First-principles data

In2Ga2SSe3, freestanding sheet, strained +2.4% along both in-plane axes | HSE06@PBE | theoretical band gap: 1.90 eV
WMoS4 (P-6m2, no. 187), (0001) biaxial strain, ε = +1.2% | vdW-DF | hole mass (harmonic mean over directions): 0.795 m_e | energy relative to the unstrained cell: 4.356 meV/atom | mean in-plane stress, positive in tension: 2.897 GPa
cubic Na3SbSe4 (I-43m), -1.2% biaxial strain in the (001) plane | PBEsol | volume: 26.0 Å³ per atom [measured: unstrained Na3SbSe4 (I-43m): volume 26.38 Å³/atom (diffraction)]
KAuS (Cmcm), -1.6% uniaxial strain along [001] | PBEsol0 | theoretical smallest direct gap: 3.503 eV
MnFe3Co2Ni2 (Fmmm, no. 69), (001) biaxial strain, ε = +2% | PBE (remark: doubtful) | density of states within about 0.2 eV of the Fermi level: 0.977 states/eV per atom | spin polarisation near the Fermi level: -65.44 % | largest spin moment on one atom: 3.137 μB | energy relative to the unstrained cell: 7.386 meV/atom
HfZrNbS6 (P3m1, no. 156), (0001) biaxial strain, ε = +2.4% | LDA | theoretical band gap: 0.00 eV
Ta5Mo3 (R32, no. 155) | PBEsol | density: 14.49 g/cm³ | mean distance to the nearest neighbour: 2.639 Å | lattice constant a: 7.317 Å | lattice constant c: 8.844 Å | mean distance from the Ta site to its first shell of neighbours: 2.953 Å
Pb3CGe2 (I-4m2, no. 119) | PET-OMat-S (machine-learned potential) (remark: without LO-TO splitting) | top optical phonon: 386 cm⁻¹
Ge8Se3Te5 (Cm), +3% biaxial strain in the (001) plane, other dimensions held | PBEsol (remark: doubtful: the gap is so narrow that the bands may be inverted) | hole mass (harmonic mean over directions): 0.164 m_e
Mg3VO4 (Pm-3m, no. 221) | revPBE | largest spin moment on one atom: 2.495 μB
Mg2SnSiO6 (R3, no. 146) | r2SCAN (remark: doubtful) | hole mass (harmonic mean over directions): 2.056 m_e
Ag2AlGaTe4 (I-4, no. 82) | PBEsol+D3(BJ) | energy of formation: -0.17 eV per atom
SiO2 (C2, no. 5) | HSE06@PBE | theoretical band gap: 7.48 eV [measured: SiO2 (amorphous): band gap 9.1 eV]
TiSSe, sheet, on the lattice of SnSSe | PBE (remark: doubtful) | ionization potential: 5.97 eV
YMgBiSb (P4/nmm) | PBE | volume: 27.2 Å³ per atom
tetragonal rutile SnO2 | SevenNet-l3i5 (machine-learned potential) | lowest optical phonon at the zone centre (negative if imaginary): 111.9 cm⁻¹